r²SCAN+SOC gives MgAu2ZnIn (P3m1) a D(E) averaged from about 0.2 eV below to about 0.2 eV above EF of 0.242 states/eV per atom.
DFT-r2SCAN gives ScCuS2 (R3m) a static refractive index n(0) averaged over directions of 3.009.
v2-sregTM predicts that TiPt2Se4Te2 (P-3m1) (+2% uniaxial strain along [11-20]) has a D(E) averaged from about 0.2 eV below to about 0.2 eV above EF of 0.348 states/eV per atom, a degree of spin polarisation around EF of 55.13 % and a maximum site-projected spin moment of 0.254 μB.
PET-OMAD-S (machine-learned potential) predicts that TaV2N3 (P31m) (remark: without LO-TO splitting) has a highest phonon wavenumber at q = 0 (without LO–TO splitting) of 608 1/cm.
DFT (LDA) gives TiPt3S6Te2 (P3m1) (remark: doubtful: it includes the strain energy of another functional's geometry) a heat of formation of -0.31 eV atom⁻¹.
As measured, unstrained LiNbO3 (R3c) has a smallest direct gap of 3.9 eV (single crystal, 298 K, direct transition). MGGAC gives ilmenite LiNbO3 (-2% biaxial strain in the (11-20) plane) a theoretical minimum direct energy gap of 4.576 eV.
DFT-HSE06 predicts that SrCaMgTe3 (C2/c) has a lowest Γ-point phonon frequency excluding acoustic modes (imaginary reported as negative) of -76.39 1/cm.
Experimentally, Sn (α, Fd-3m) has a band gap of 0.0 eV (300 K). DFT (LDA) gives fcc Sn a theoretical VBM–CBM gap of 0.00 eV.
In experiments on unstrained LuPd2Sn (Fm-3m), the band gap is 0 eV (a metal, no gap). DFT-HSE06 predicts that LuPd2Sn (Fm-3m) (+0.75% shear strain between [001] and [110]) has a theoretical VBM–CBM gap of 0.00 eV.
MACE-MPA-0 (machine-learned potential) predicts that Ti4WCu3 (P4/mmm) has an incompressibility of 124 GPa.
DFT-PBEsol predicts that Mg5SSeTe3 (R3m) (-1.6% uniaxial strain along [0001]) has a static dielectric constant κ of 7.9.
LDA (VWN) predicts that Fe2In3 (P-3m1) has a net magnetic moment μ of 0.85 μ_B/atom.